Calculated properties

1. BaIn2O4 (Fd-3m): MACE-MPA-0 (machine-learned potential) bulk modulus 100 GPa
2. Hf2ZrS2Te2Se2 (C2/m): LDA (remark: doubtful: it includes the strain energy of another functional's geometry) energy of mixing from Hf2ZrS2Se4 and Hf2ZrS2Te4 in the C2/m structure -1.322 meV/atom
3. HgSn4SeTe4 (I4mm): PET-OMAD-S (machine-learned potential) lowest optical phonon at the zone centre (negative if imaginary) -44.49 cm⁻¹
4. ZrTiNb4Mo6 (C2/m): optB88-vdW density of states within about 0.4 eV of the Fermi level 0.988 states/eV per atom
5. Ag2HgGeSe4 (I-42m): HSE06 electron effective mass 0.07 m_e
6. VPd2 (Immm), [001] axis strained uniaxially by -1.6%: HSE06 lowest optical phonon at the zone centre (negative if imaginary) 136.3 cm⁻¹
7. ZnPdP (F-43m): PBEsol (remark: without LO-TO splitting) highest zone-center phonon 238 cm-1
8. ZrTiAg (P4/nmm): HSE06 calculated band gap 0.0 eV
9. TiTaNb2Ge2 (P4mm): PBEsol lowest optical phonon at the zone centre (negative if imaginary) 78.82 cm⁻¹
10. SrS2 (I4/mcm), at 1.5 GPa: r²SCAN lattice constant a 6.079 Å, lattice constant c 7.601 Å, density 3.588 g/cm³, mean distance to the nearest neighbour 2.422 Å, shortest distance from Sr to its first shell of neighbours 3.073 Å, longest distance from Sr to its first shell of neighbours 3.073 Å [experimental value: SrS2 (I4/mcm) at ambient pressure: a = 6.095, c = 7.616 Å (cell quoted from ICSD entry 642)]
11. Ag2GaAlO4 (P-3m1): PET-MAD-S 1.6 (machine-learned potential) (remark: without LO-TO splitting) highest zone-center phonon 741 cm-1
12. Be2SeTe (I-42d), biaxially strained by +1.5% in the (100) plane: PBEsol lowest optical phonon at the zone centre (negative if imaginary) 109.0 cm⁻¹, mean electronic relative permittivity 6.930, long-wavelength refractive index (mean over directions) 2.632
13. Sn2PtS3Se3 (P3m1), +1.2% uniaxial strain along [0001]: r2SCAN+rVV10 energy relative to the unstrained cell 0.238 meV/atom, uniaxial stress, positive in tension 0.272 GPa
14. MgPSe (Pmn2_1): HSE06 calculated band gap 0.0 eV
15. Pd3Zn2Al (Cmmm): HSE06 formation energy -0.8 eV/atom
16. Fe2NiSn (F-43m): HSE06 (remark: without LO-TO splitting) highest zone-center phonon 230 cm-1
17. Zr2PdBi3 (P-4m2): r²SCAN (remark: without LO-TO splitting) highest zone-center phonon 164 cm-1
18. In2Al5P3As4 (R3m), -3% uniaxial strain along [0001]: MACE-MPA-0+D3(BJ) (machine-learned potential) volume 23 Å³/atom
19. InCdBiBr4Cl2 (C2): PBEsol static dielectric constant 15
20. Mg4ZnS3Se2 (R3m): PBEsol volume 23 Å³/atom
21. Na2MgZnAs2 (P-4m2): DD-PBE0 calculated band gap 1.0 eV
22. ScInO2 (P6_3/mmc): TASK hole mass (harmonic mean over directions) 0.278 m_e
23. γ''-NbNi3, [001] axis strained uniaxially by +2%: r²SCAN (remark: without LO-TO splitting) highest zone-center phonon 245 cm-1
24. Ta2CrMn2Fe (C2/m): LDA magnetic moment 0.4 μB/atom